Computed values

According to PET-MAD-S 1.6+D3(BJ) (machine-learned potential), HgB2C8N8 (P-3m1) (on the lattice of ZnB2C8N8) has a C44 of 10.17 GPa and a Poisson's ratio (Hill) of 0.387. According to HSE, cubic Hf-Pd-Ni-Al compound HfPdNiAl (F-43m, #216) has a volume per atom of 15.2 A^3/atom. At the DFT-LDA level, tetragonal calcium nickel oxide (CaNiO) (P42/mmc, #131) shows a B0 of 117 GPa. According to PET-OMat-S (machine-learned potential), orthorhombic Cr-Au compound CrAu2 (Pnma, #62) (under 3 GPa pressure) has a volume per atom of 16.7 A^3/atom. At the r²SCAN level, monoclinic cadmium mercury zinc telluride (CdHgZn2Te4) (Cm, #8) ((001) biaxial strain, ε = -0.5%) shows a volume per atom of 31.7 A^3/atom. At the r²SCAN level, rhombohedral Sc-Pt-Pd-Zn compound Sc4PtPd2Zn (R-3m, #166) shows a cell length a of 4.662 Å, a lattice constant c of 22.92 Å, a volumetric mass density of 7.542 g/cm³ and a mean NN distance of 2.827 Å. According to GGA-PBEsol, trigonal Cu4Ni5Ge2Sb (P3m1, #156) (remark: doubtful: the cells may differ in a second way, such as a distortion that only some of them made, so their differences needn't come from the stated change) has a ΔHf of -0.10 eV atom⁻¹. At the r²SCAN+rVV10 level, trigonal H2Ca2O3 (P-3m1, #164) (under uniaxial strain of -0.8% in the [11-20] direction) shows an E_onset (α = 10 μm⁻¹) of 5.605 eV, an optical reflectivity at a wavelength of 589 nm of 7.182 %, a refractive index at 589 nm of 1.732, an imaginary refractive index (589 nm) of 0.000, a refractive index at 193 nm of 1.898 and an imaginary refractive index (193 nm) of 0.451. According to r²SCAN+rVV10, InAl3N3Sb (P3m1) has a DOS within ~0.2 eV of EF of 0.118 states/eV per atom. At the GGA-PBEsol level, Sr2Au2CoO2Se2 (I4/mmm) shows a volumetric mass density of 8.750 g/cm³, a mean NN distance of 2.493 Å, a cell length a of 3.978 Å, a lattice constant c of 19.62 Å and an average Au-site bond length (8 nearest neighbors) of 2.818 Å. According to r²SCAN, GdCr2Ge2 (I4/mmm) (on the lattice of NpCr2Ge2) has a magnetic moment per atom of 1.41 μB per atom. At the GW (G0W0 from PBEsol) level, hexagonal Ga2TeSe (P63mc, #186) ((0001) biaxial strain, ε = +1.6%) shows a calculated minimum direct band gap of 0.550 eV. As measured, GaTe0.5Se0.5 (alloy, monoclinic, C2/m) has a band gap of 1.8 eV (nanostructure, photoluminescence). According to SevenNet-0 (machine-learned potential), Mg3Y4Co2 (P2/m) (-1.5% uniaxial strain along [100]) has a volume per atom of 23.9 A^3/atom. According to rev-vdW-DF2, BiSeCl (P21/m) has a volume per atom of 29.9 A^3/atom. According to r²SCAN+SOC, V6PtAl (Pm-3) has a DOS within ~0.2 eV of EF of 1.123 states/eV per atom. At the GGA-PBEsol level, orthorhombic Zr-Cr-Mn-Fe compound Zr2CrMnFe2 (Cmcm, #63) shows a DOS within ~0.4 eV of EF of 1.162 states/eV per atom, a spin polarization near EF of -4.01 %, a G_VRH of 62.11 GPa, a Young's modulus (Voigt–Reuss–Hill average) of 167.0 GPa, a highest spin moment of any atom of 1.363 μB and a Poisson's ratio (Hill) of 0.344.